When ScZnGaO4 (#74) is calculated with evGW0@r²SCAN, the computed bandgap is 4.89 eV.

When Pt3Cd (R-3m) is calculated with MS-PBEl, the computed bandgap is 0.00 eV.

When Ga3AlSeTe3S2 (#8) is calculated with HISS, the computed bandgap is 0.93 eV.

We ran r²SCAN0 on BaBTe3 (P1) and found that its computed bandgap is 2.07 eV.

We ran HSE06 on WF3 (#12) and found that its computed bandgap is 1.06 eV.

When PbCl4 (C2/c) (at 3 GPa) is calculated with GW (G0W0 from HSE06), the computed bandgap is 3.64 eV.

When monoclinic WP2 ([100] axis strained uniaxially by +1.5%) is calculated with revTPSS, the computed bandgap is 0.00 eV. When unstrained WP2 (Cmc21) is measured, the band gap is 0 eV (a metal, no gap).

When CO2 (#136) is calculated with rVV10, the computed bandgap is 6.22 eV.

We ran SOGGA on MgHg2S3 (#8) and found that its computed bandgap is 0.57 eV.

When CsRbZn2Bi2 (#164) is calculated with TASK, the computed bandgap is 0.00 eV.

When Zn7S4Se3 (#160) is calculated with B3LYP, the computed bandgap is 2.85 eV.

When Zr2Ru3GeSi3 (#38) (with the lattice vectors of Zr2Ru3PdSi3) is calculated with HSE12, the computed bandgap is 0.00 eV.

When PtInSn (F-43m) is calculated with HSE06, the computed bandgap is 0.00 eV.

When Ca4RuN4 (#2) is calculated with MS0, the computed bandgap is 0.22 eV.

We ran PBEsol on MgTiIrGa (#216) and found that its computed bandgap is 1.01 eV.

When La2RhGe (#38) is calculated with HSE06, the computed bandgap is 0.00 eV.

When Ba2InAlO5 (Imma) is calculated with SCAN0, the computed bandgap is 4.30 eV.

When TiRuIrSn (#119) is calculated with LAK, the computed bandgap is 0.00 eV.

We ran DD-r²SCANH on KCaAs (#129) and found that its computed bandgap is 2.62 eV.

We ran HISS+SOC on InGa2Te2Se (Cm) (-1.5% biaxial strain in the (001) plane) and found that its computed bandgap is 1.84 eV.

We ran HSE06 on Be2GeTiP4 (#82) and found that its computed bandgap is 1.48 eV.

We ran PBEsol on RbSnH (P21/m) (on the lattice of KSnH) and found that its computed bandgap is 0.53 eV.

We ran HSE06 on TlCu2NbS4 (#40) and found that its computed bandgap is 2.64 eV.

We ran mBJ on YRhTe (#216) (-2.4% biaxial strain in (111), no Poisson relaxation) and found that its computed bandgap is 0.82 eV.

We ran HSE06 on TiMo3Si2C6 (#156) ([0001] axis strained by +1.5%, remaining dimensions unchanged) and found that its computed bandgap is 0.00 eV.

When Sc3Se2S (Immm) (+2% uniaxial strain along [001], other dimensions held) is calculated with BLYP, the computed bandgap is 0.00 eV.

We ran HSE06 on In2Al3AsBi4 (#160) and found that its computed bandgap is 0.00 eV.

When Sr2TaNO3 (#63) (-3.6% biaxial strain in (010), no Poisson relaxation) is calculated with HSE03, the computed bandgap is 1.69 eV.

We ran optB88-vdW on HfNb2Al (#123) and found that its computed bandgap is 0.00 eV.

We ran HSEsol on BaY2O4 (#63) (with the lattice vectors of BaLa2O4) and found that its computed bandgap is 4.49 eV.

When CoSn2 (Fm-3m) (-0.5% biaxial strain in the (001) plane) is calculated with SCAN+rVV10, the computed bandgap is 0.00 eV.

We ran B3LYP on 3R-MoS2 (#160) ([11-20] axis strained uniaxially by +1.5%) and found that its computed bandgap is 1.83 eV.